First-principles data

monoclinic Mo4SeS7 (space group Cm) (+1.5% biaxial strain in the (001) plane) was studied in PBE+D3(BJ), where its unit-cell parameter a equals 25.32 Å, its b equals 3.211 Å, its c-axis length equals 5.456 Å, its theoretical density equals 5.282 g cm⁻³, its ⟨dNN⟩ equals 2.406 Å and its shortest Se–neighbor distance in the first coordination shell equals 2.521 Å. Within r²SCAN, monoclinic Sn2ZrGeS4Se4 (space group C2) is found to have a CBM effective mass of 0.80 m₀. Within MACE-MPA-0 (machine-learned potential), hexagonal LaGdRu6Sn4 intermetallic (space group P6/mmm) is found to have a formation energy from the elements of -0.15 eV atom⁻¹. Within optB88-vdW, InTeI (space group P21/c) is found to have an atomic volume of 37.0 Å^3/atom. In the lab, it shows a volume of 38.96 Å³/atom (diffraction). Within HSEsol, orthorhombic Ge2N2O (space group Cmc21) (-3% biaxial strain in the (010) plane) is found to have a calculated energy gap of 4.27 eV. Within PBE, tetragonal B2NP (space group P-4m2) (Pm order with 67% unlike pairs) is found to have an energy relative to the R3m ordering of -25.66 meV/atom. monoclinic Ba2SrTi3O9 (barium strontium titanium oxide) (space group Pm) (-1.2% biaxial strain in the (001) plane) was studied in r2SCAN+rVV10, where its harmonic mean of the directional hole effective masses equals 1.235 m₀. orthorhombic TiCr2Ge6 (titanium chromium germanide) (space group C222) was studied in WC, where its calculated energy gap equals 0.00 eV. ScGaN2 (space group Cm) was studied in RPBE, where its atomic volume equals 13.5 Å^3/atom. AlH3 (space group R-3c) (-0.75% biaxial strain in the (10-10) plane) was studied in GW (G0W0@PBE), where its calculated minimum direct energy gap equals 4.842 eV. When unstrained AlH3 (R-3c) is measured, the optical gap is 3.72 eV (powder, UV-vis diffuse reflectance absorption edge). Within PBE, trigonal Al2PAs (space group P3m1) (+0.5% uniaxial strain along [11-20]) is found to have a calculated minimum direct energy gap of 2.197 eV. rhombohedral La2NiZnS6 (lanthanum nickel zinc sulfide) (space group R-3) (+3% biaxial strain in the (0001) plane) was studied in PBE, where its density of states at the Fermi energy equals 0.505 states/eV per atom, its elastic strain energy equals 13.08 meV/atom and its average in-plane stress (tensile positive) equals 3.489 GPa. Within PBE, rhombohedral AlGaO3 (aluminum gallium oxide) (space group R-3) is found to have an atomic volume of 9.4 Å^3/atom. Within PBE, SnGeSb4Te8 (space group C2/m) (-0.8% biaxial strain in the (100) plane) is found to have a calculated energy gap of 0.00 eV. La2CuTiS6 (space group Fm-3m) was studied in PBE (remark: doubtful: it includes the strain energy of another functional's geometry), where its formation energy from the elements equals -1.25 eV atom⁻¹. Within EAM (force field), rhombohedral WAg intermetallic (space group R-3m) is found to have a structural energy difference relative to the Cmmm form of -19.37 meV/atom.